Simulation summary

formula  space group  case  method  result  lab value
Fe2CoPd  P4/mmm, tetragonal  biaxial ε∥ = -2.4%, (001) plane  DFT-PBE  lattice constant a 2.677 Å; lattice constant c 6.959 Å; density 9.227 g/cm³; mean distance to the nearest neighbour 2.509 Å; shortest distance from Fe to its first shell of neighbours 2.453 Å; longest distance from Fe to its first shell of neighbours 3.122 Å  -
InAlSb2  P3m1, trigonal  under uniaxial strain of -1% in the [11-20] direction  DFT-r2SCAN  lattice constant a 4.487 Å; lattice constant c 7.413 Å; density 4.984 g/cm³; mean distance to the nearest neighbour 2.715 Å; shortest distance from In to its first shell of neighbours 2.788 Å; longest distance from In to its first shell of neighbours 2.838 Å  -
BaSrO2  R-3m, rhombohedral  -  DFT (LDA)  lattice constant a 3.726 Å; lattice constant c 18.37 Å; density 5.793 g/cm³; mean distance to the nearest neighbour 2.611 Å; shortest distance from O to its first shell of neighbours 2.580 Å; longest distance from O to its first shell of neighbours 2.704 Å  -
ZrSi3O8  R3m, rhombohedral  pressurized to 1.5 GPa  DFT-PBE  lattice constant a 5.440 Å; lattice constant c 28.03 Å; density 2.104 g/cm³; mean distance to the nearest neighbour 1.642 Å; shortest distance from Si to its first shell of neighbours 1.602 Å; longest distance from Si to its first shell of neighbours 1.648 Å  -
YScIn2N4  Fmmm, orthorhombic  under uniaxial strain of -1.5% in the [010] direction  DFT-PBE  lattice constant a 6.693 Å; lattice constant b 9.400 Å; lattice constant c 13.28 Å; density 6.671 g/cm³; mean distance to the nearest neighbour 2.313 Å; shortest distance from N to its first shell of neighbours 2.259 Å  -
InAl3P2As2  Pmm2, orthorhombic  pressurized to 0.5 GPa  DFT-r2SCAN  lattice constant a 3.996 Å; lattice constant b 4.009 Å; lattice constant c 11.35 Å; density 3.722 g/cm³; mean distance to the nearest neighbour 2.422 Å; shortest distance from Al to its first shell of neighbours 2.382 Å  -
HgCdTe2  P-4m2  -  DFT-PBE  lattice constant a 4.684 Å; lattice constant c 6.618 Å; density 6.498 g/cm³; mean distance to the nearest neighbour 2.863 Å  -
CaRuO2S  P4/mmm, tetragonal  -  DFT-PBE  lattice constant a 3.872 Å; lattice constant c 5.036 Å; density 4.514 g/cm³; mean distance to the nearest neighbour 2.213 Å  -
CaFeReO6  Pc, monoclinic  -  PBE+U  lattice constant a 5.353 Å; lattice constant b 5.484 Å; lattice constant c 9.327 Å; β of the conventional cell 125.0 °  -
Ta2O5  Cmmm  -  DFT-PBE  lattice constant a 3.871 Å; lattice constant b 13.15 Å; lattice constant c 3.891 Å; density 7.410 g/cm³; mean distance to the nearest neighbour 1.949 Å; shortest distance from O to its first shell of neighbours 1.915 Å  Ta2O5 (phase not stated): density = 8.2 g/cm³ (printed as specific gravity)
Ti2NbN3  I4/mmm, tetragonal  biaxial ε∥ = +1.2%, (001) plane  DFT-PBEsol  lattice constant a 3.060 Å; lattice constant c 12.72 Å; density 6.430 g/cm³; mean distance to the nearest neighbour 2.090 Å; shortest distance from Nb to its first shell of neighbours 2.158 Å; longest distance from Nb to its first shell of neighbours 2.164 Å  -
PtHg2  P4/mmm, tetragonal  under uniaxial strain of +1.5% in the [110] direction  DFT-r2SCAN  lattice constant a 4.798 Å; lattice constant c 2.951 Å; density 14.58 g/cm³; mean distance to the nearest neighbour 2.816 Å; shortest distance from Pt to its first shell of neighbours 2.816 Å; longest distance from Pt to its first shell of neighbours 2.951 Å  unstrained PtHg2 (P4/mmm): a = 4.687, c = 2.913 Å (diffraction); unstrained PtHg2 (PtHg2 type, tetragonal, P4/mmm): density = 15.6 g/cm³ (calculated from lattice parameters)
Sc2AlN3  P-3m1, trigonal  -  DFT-PBE  lattice constant a 3.103 Å; lattice constant c 7.545 Å; density 4.194 g/cm³; mean distance to the nearest neighbour 2.173 Å  -
InAl3AsBi3  Cm, monoclinic  biaxial ε∥ = -2.4%, (001) plane  DFT-r2SCAN  lattice constant a 14.34 Å; lattice constant b 4.333 Å; lattice constant c 7.838 Å; density 6.195 g/cm³; mean distance to the nearest neighbour 2.618 Å; shortest distance from Al to its first shell of neighbours 2.451 Å  -
LaTaO4  Cmc21  +1% biaxial strain in the (001) plane  DFT (LDA)  lattice constant a 3.962 Å; lattice constant b 14.62 Å; lattice constant c 5.500 Å; density 8.005 g/cm³; mean distance to the nearest neighbour 2.012 Å; shortest distance from La to its first shell of neighbours 2.347 Å  LaTaO4 (Cmc21): a = 3.946, b = 14.706, c = 5.664 Å (diffraction, on the paper's own axes)
MoWP2I2  P-6m2, hexagonal  pressurized to 2 GPa  PBE+D3(BJ)  lattice constant a 3.331 Å; lattice constant c 12.12 Å; density 8.488 g/cm³; mean distance to the nearest neighbour 2.607 Å; shortest distance from W to its first shell of neighbours 2.435 Å; longest distance from W to its first shell of neighbours 2.435 Å  -
CsSnI2Br  P4/mmm, tetragonal  biaxial ε∥ = +0.8%, (001) plane  DFT (LDA)  lattice constant a 6.120 Å; lattice constant c 5.629 Å; density 4.609 g/cm³; mean distance to the nearest neighbour 3.181 Å; shortest distance from Br to its first shell of neighbours 2.814 Å; longest distance from Br to its first shell of neighbours 2.814 Å  -
SnSiGe2  Pm  -  DFT-PBEsol  lattice constant a 7.144 Å; lattice constant b 4.116 Å; lattice constant c 10.06 Å; density 4.919 g/cm³; mean distance to the nearest neighbour 2.461 Å; β of the conventional cell 90.10 °  -
rock-salt strontium sulfide  -  -  DFT-r2SCAN  lattice constant a 6.048 Å; density 3.593 g/cm³; mean distance to the nearest neighbour 3.024 Å  a = 6.02 Å (298 K), density = 3.7 g/cm³ (cubic, 288 K)
cubic SrMoO3  Pm-3m  -  DFT-PBE  lattice constant a 3.996 Å; density 6.024 g/cm³; mean distance to the nearest neighbour 2.164 Å  a = 3.976 Å (cubic perovskite, X-ray powder diffraction), density = 6.127 g/cm³ (cubic perovskite, theoretical density)
Ti2V2CN  C2/m  +1% biaxial strain in the (001) plane  DFT-r2SCAN  lattice constant a 9.183 Å; lattice constant b 6.913 Å; lattice constant c 5.992 Å; density 5.213 g/cm³; mean distance to the nearest neighbour 2.029 Å; shortest distance from N to its first shell of neighbours 2.002 Å  -
CdMnCl4  -  two-dimensional crystal, in-plane uniaxial ε = -1%, ⊥ shortest lattice translation  DFT-PBEsol  lattice constant a 3.727 Å; lattice constant b 6.402 Å; mean distance to the nearest neighbour 2.533 Å; height between the outermost atoms 2.858 Å; shortest distance from Cd to its first shell of neighbours 2.610 Å; longest distance from Cd to its first shell of neighbours 2.613 Å  -
cupric oxide  P42/mmc, tetragonal  biaxial ε∥ = -0.75%, (001) plane  DFT-PBE  lattice constant a 2.930 Å; lattice constant c 5.188 Å; density 5.930 g/cm³; mean distance to the nearest neighbour 1.957 Å; shortest distance from Cu to its first shell of neighbours 1.957 Å; longest distance from Cu to its first shell of neighbours 1.957 Å  unstrained CuO (tenorite, C2/c): density = 6.5 g/cm³ (mineral specific gravity)
WCS  C2/m  at 10 GPa  DFT-r2SCAN  lattice constant a 8.268 Å; lattice constant b 3.051 Å; lattice constant c 6.427 Å; density 11.04 g/cm³; mean distance to the nearest neighbour 2.051 Å; shortest distance from W to its first shell of neighbours 2.170 Å  -